compound & method & bulk modulus [GPa] & experimental value \\
\hline
2H-copper gallium oxide & r2SCAN & 175 & CuGaO2 (delafossite, R-3m): bulk modulus = 202 GPa (powder) \\